Q: What does rev-vdW-DF2 give for trigonal ClScSe [P3m1]?
A: The theoretical band gap E$_g$ is 1.96 eV.

Task: estimate the r2SCAN result for orthorhombic PRuSc [Pnma].
Answer: theoretical band gap E$_g$ 0.00 eV

Task: estimate the r2SCAN result for tetragonal Nb$_4$Te$_4$W [I4/m].
Answer: theoretical band gap E$_g$ 0.20 eV

Q: What does HSE06 give for tetragonal sodium azide (NaN$_3$) [I4/mcm]?
A: The theoretical band gap E$_g$ is 4.96 eV.

Q: What does HSE06 give for cubic K$_2$MgO$_{12}$V$_4$ [P2$_1$3]?
A: The theoretical band gap E$_g$ is 3.25 eV.

Q: What does optB86b-vdW give for rhombohedral AuSbTe$_3$ [R3m]?
A: The theoretical band gap E$_g$ is 0.00 eV.

Task: estimate the GW (G0W0@r²SCAN) result for rhombohedral LiNaO$_6$V$_2$ [R3].
Answer: theoretical band gap E$_g$ 3.97 eV

Q: What does r2SCAN give for alpha-cadmium chromate?
A: The theoretical band gap E$_g$ is 2.45 eV.

Q: What does HSE06 give for MgAsH [Ama2]?
A: The theoretical band gap E$_g$ is 2.46 eV.

Task: estimate the r²SCAN+D4 result for monoclinic gallium trichloride (GaCl$_3$) [C2/m].
Answer: theoretical band gap E$_g$ 4.77 eV

Task: estimate the HSE06 result for tetragonal tin monosulfide (SnS) [I4$_1$/amd].
Answer: theoretical band gap E$_g$ 0.67 eV
Experiment gives SnS (phase not stated) a band gap of 1.11 eV (77 K, optical absorption).

Task: estimate the HSE06 result for thallium(I) fluoride-I.
Answer: theoretical band gap E$_g$ 3.83 eV

Task: estimate the HSE06 result for cubic AcHO [F$\bar{4}$3m].
Answer: theoretical band gap E$_g$ 4.87 eV

Q: What does HSE06 give for orthorhombic AsBiCaYbZn [Cmc2$_1$]?
A: The theoretical band gap E$_g$ is 0.60 eV.

Q: What does r²SCAN+rVV10 give for Be(N3)Cl [C2/m]?
A: The theoretical band gap E$_g$ is 4.25 eV.

Task: estimate the DD-r²SCANH with spin-orbit coupling result for orthorhombic AgCdLuSe$_3$ [Imm2].
Answer: theoretical band gap E$_g$ 1.51 eV

Q: What does r2SCAN give for rhombohedral Ba$_2$O$_6$TeTi [R3m]?
A: The theoretical band gap E$_g$ is 2.68 eV.

Task: estimate the HSE06 result for orthorhombic BeCu$_2$Se$_4$Si [Pmn2$_1$].
Answer: theoretical band gap E$_g$ 1.86 eV

Task: estimate the HSE06 result for tetragonal CsH$_5$NaRb$_3$ [P4/nmm].
Answer: theoretical band gap E$_g$ 3.64 eV

Q: What does HSE06 give for Sr5Hg7Ti12O36 [P-1]?
A: The theoretical band gap E$_g$ is 3.28 eV.

Task: estimate the G0W0 with spin-orbit coupling result for Pb2O3 [R-3].
Answer: theoretical band gap E$_g$ 2.76 eV

Q: What does HSE06 give for monoclinic Br$_6$Hg$_3$Te$_2$Zr [P2$_1$/c]?
A: The theoretical band gap E$_g$ is 2.99 eV.

Task: estimate the HSE06 result for monoclinic BiInNa$_4$O$_6$ [C2].
Answer: theoretical band gap E$_g$ 3.11 eV

Q: What does DD-r²SCANH with spin-orbit coupling give for rhombohedral CaSe$_2$Tl$_2$ [R$\bar{3}$m]?
A: The theoretical band gap E$_g$ is 1.58 eV.

Task: estimate the rev-vdW-DF2 result for AlSn2Cl7 [P31m].
Answer: theoretical band gap E$_g$ 2.77 eV

Task: estimate the r2SCAN result for tetragonal MgNaP [P4/nmm].
Answer: theoretical band gap E$_g$ 2.30 eV

Task: estimate the r2SCAN result for cubic MoNiZn [F$\bar{4}$3m].
Answer: theoretical band gap E$_g$ 0.00 eV

Task: estimate the HSE06 result for tetragonal rhenium nitride tetrachloride (ReNCl$_4$) [I4].
Answer: theoretical band gap E$_g$ 1.84 eV

Q: What does r²SCAN+rVV10 give for rhombohedral calcium zirconium borate (CaZr(BO$_3$)$_2$) [R$\bar{3}$c]?
A: The theoretical band gap E$_g$ is 5.09 eV.

Task: estimate the HSE06 result for vacancy-ordered double perovskite cesium hafnium chloride.
Answer: theoretical band gap E$_g$ 5.53 eV
As measured, Cs2HfCl6 (Fm-3m) has an optical gap of 5.6 eV (powder, photoluminescence excitation maximum of the intrinsic 375 nm emission).

Task: estimate the DD-RSH-CAM with spin-orbit coupling result for tetragonal Ga$_3$I$_{12}$LiNa$_2$ [I$\bar{4}$].
Answer: theoretical band gap E$_g$ 4.85 eV

Q: What does HSE06 give for Ba2IrH5 [I4mm]?
A: The theoretical band gap E$_g$ is 0.79 eV.